compound	symmetry	system	functional	remark	result	measured
Cr4ZnSiC2	P-6m2	+1.6% isotropic strain within the (0001) plane	DFT-PBE	-	density of states within about 0.2 eV of the Fermi energy 0.703 states/eV per atom; E_strained − E_unstrained 5.674 meV/atom; avg. in-plane stress (+ = tension) 5.120 GPa	-
hafnium disulfide (HfS2)	P-3m1	in the unit cell of HfSe2	LDA (VWN)	-	harmonic mean of the directional hole effective masses 0.917 m₀	-
Hf2ZrS6	-	atomically thin sheet, ε_biax = +0.75% in plane	DFT-PBEsol	-	valence band maximum below the vacuum level 6.4 eV	-
fluorite-type cobalt disilicide	Fm-3m	at 3 gigapascals	PET-OMAD-S (machine-learned potential)	-	volume 12 Å³/atom	CoSi2 (Fm-3m) at ambient pressure: volume = 12.87 Å³/atom (diffraction)
RbCuO	I4/mmm	-	DFT-PBEsol	doubtful	harmonic mean of the directional hole effective masses 5.056 m₀	-
PtCu2	P-3m1	+0.5% isotropic strain within the (0001) plane	DFT-PBE	-	volume 14 Å³/atom	-
In3Sn	Cmmm	-1.5% biaxial strain in the (010) plane	DFT (LDA)	-	density of states within about 0.2 eV of the Fermi energy 0.414 states/eV per atom; ⟨v_F⟩ 10.48 10⁵ m/s; avg. in-plane stress (+ = tension) -1.386 GPa	-
Cd2Mg6S5Se3	P3m1	-	PBE+D3(BJ)	-	harmonic mean of the directional hole effective masses 0.450 m₀	-
Sc4Ti3O12	R-3	-	DFT-HSE06	-	computed minimum vertical band gap 4.204 eV	-
GeSb2Se4	I-4m2	-	DFT (LDA)	doubtful: it includes the strain energy of another functional's geometry	ΔE_f -0.1 eV/atom	-
Cd3STe2	Cm	-	DFT-PBE	-	volume 32 Å³/atom	-
LiGaMo2O8	P-1	-2.4% biaxial strain in the (010) plane	DFT-r2SCAN	doubtful: two programs disagree under PBEsol	harmonic mean of the directional hole effective masses 5.307 m₀	-